## Au4Hf2ZrSn4 in I-42m, No. 121, neutral missing tin atom (v(Sn)) (site 2 of 2), 33-atom supercell, referenced to the pure elements
PET-MAD-S 1.6 (machine-learned potential) results
energy of formation: 2.42 eV

## BeO in F-43m, (110) surface, 8.1 Å film
LDA results
electron affinity (EA): 1.68 eV
experiment: BeO (P63mc): electron affinity 1.5 eV

## Mg3SSe2 in Cc, (010) surface, 18.6 Å film
HSE06 results
theoretical electronic band gap: 3.82 eV

## ZrSSe in Pm, No. 6, niobium replacing zirconium (Nb(Zr)) (next to 4 S and 2 Se), 1 out of 8
PBEsol results
theoretical E_gap (HOMO-LUMO): 0.000 eV

## Ti3Nb3Pt2 in R32, No. 155
r2SCAN results
spectral reflectance at 589 nm: 69.60 %
n at 589 nm: 3.362
k at 589 nm: 5.021
n at 193 nm: 1.412
k at 193 nm: 2.565

## YSc2InN in P4/mmm, neutral Y-on-Sc antisite, 30-atom cell, from the pure elements
PBEsol results
energy of formation: 0.28 eV

## TiRuIrAl in F-43m, No. 216, (110) slab, 6.4 Å thin film
LDA results
remark: doubtful: it includes the strain energy of another functional's geometry
E_surf: 2.89 J/m2

## InAuAs2 in C2/m, No. 12, (010) slab, 3.7 Å thin film
HSE06 results
remark: doubtful: it includes the strain energy of another functional's geometry
E_surf: 0.44 J/m2

## Nb3Co4Ge4 in Immm
HSE06 results
formation energy per atom: -0.20 eV/atom

## W3Mo in Fm-3m
r2SCAN results
remark: doubtful
DOS near EF (about ±0.4 eV): 0.523 states/eV per atom

## Sc3MoN4 in P2/c, No. 13, (010) slab, 12.4 Å thin film
HSE12 results
ionization potential (IP): 2.06 eV

## delta-Al3Ni2, antimony replacing aluminum (Sb(Al)) (6-fold site), 1 out of 18
PBEsol results
remark: doubtful
substitution energy: 1.21 eV

## CaScSe2 in P4/nmm, No. 129, (100) slab, 6.0 Å thin film
r2SCAN+rVV10 results
DOS near EF (about ±0.2 eV): 0.549 states/eV per atom

## RbCrO3Cl in P2_1/c, No. 14, neutral lithium in an interstitial position (Li(i)), 24-atom simulation cell
DD-PBE0 results
theoretical E_gap (HOMO-LUMO): 2.588 eV
total spin moment per cell: 1 μ_B
maximum local spin moment: 0.983 μ_B

## Pb3SnS4 in Pmn2_1, No. 31, neutral missing sulfur atom (v(S)) (site 1 of 3), 32-atom simulation cell
evGW0@r2SCAN results
theoretical largest energy gap near the Fermi level: 0.437 eV
theoretical E_gap (HOMO-LUMO): 0.437 eV

## La2PdCu3As4 in C222, No. 21, gold replacing copper (Au(Cu)) (4-fold site), 1 out of 9
PBEsol results
DOS near EF (about ±0.4 eV): 0.321 states/eV per atom

## Pt3Ag5 in R-3m, No. 166, gold replacing silver (Au(Ag)) (site 1 of 3), 1 out of 20
HSE06 results
DOS near EF (about ±0.4 eV): 0.301 states/eV per atom

## HfSe2 in R-3m, sheet, 4 layers
HSE06+D3 results
electron affinity (EA): 4.94 eV

## CrCo3 in P6_3/mmc, No. 194
PBEsol results
remark: doubtful
lattice parameter a: 4.904 angstrom
unit cell dimension c: 3.908 angstrom

## YAl3O6 in C2/c, (100) surface, 9.6 Å film
r2SCAN+D3(BJ)-ATM results
theoretical electronic band gap: 3.15 eV

## Ga6AlAs7 in R3, neutral As vacancy (site 1 of 3), 42-atom cell, from the pure elements
MACE-MPA-0 (machine-learned potential) results
energy of formation: 2.72 eV

## CoCu2Al4 in Cm, No. 8, (010) slab, 4.1 Å thin film
PBEsol+SOC results
work function: 4.35 eV

## Sc6WSb2 in P31m, No. 157, zirconium replacing scandium (Zr(Sc)) (11-fold site), 1 out of 18
r2SCAN results
lattice parameter a: 7.609 angstrom
unit cell dimension c: 4.107 angstrom
average nearest-neighbor distance at the 11-coordinate dopant site: 3.238 angstrom
change in cell volume per atom: -0.421 %

## Mn2V2O7 in P-1, No. 2, neutral missing oxygen atom (Va(O)) (4-fold site), 66-atom simulation cell
HSE06 results
remark: doubtful
theoretical largest energy gap near the Fermi level: 0.724 eV
experiment: undoped Mn2V2O7 (beta, monoclinic thortveitite-like, C2/m): band gap 1.75 eV (powder, UV-vis diffuse reflectance)

## half-Heusler ZrRhSb, lead replacing antimony (Pb(Sb)), doped with 25% lead
r2SCAN results
lattice parameter a: 6.328 angstrom
average nearest-neighbor distance at the 4-coordinate dopant site: 2.795 angstrom
change in cell volume per atom: 1.427 %

## InGaAl3Sb5 in R3m, No. 160
LDA results
remark: doubtful: it includes the strain energy of another functional's geometry
formation energy per atom: -0.11 eV/atom

## hexagonal MgB2
r2SCAN results
DOS near EF (about ±0.4 eV): 0.214 states/eV per atom

## In3Ga3Se5Te in P3m1, No. 156, thallium replacing indium (Tl(In)) (site 3 of 3), 1 out of 9
GW (G₀W₀@r2SCAN) results
theoretical largest energy gap near the Fermi level: 1.270 eV
theoretical E_gap (HOMO-LUMO): 1.270 eV

## BaVNiAs2 in I-4m2, No. 119
HSE06 results
remark: doubtful
magnetic moment: 0.20 μB/atom

## VHf2Se4S2 in C2/m
LDA results
magnetic moment: 0.12 μB/atom

## Mg2IrAl3 in P6_3/mmc, No. 194, (10-10) slab, 4.5 Å thin film
HSE06 results
remark: doubtful: it includes the strain energy of another functional's geometry
E_surf: 1.09 J/m2

## Ni5Ge in Cmme, No. 67, (110) slab, 4.0 Å thin film
PBEsol results
work function: 5.06 eV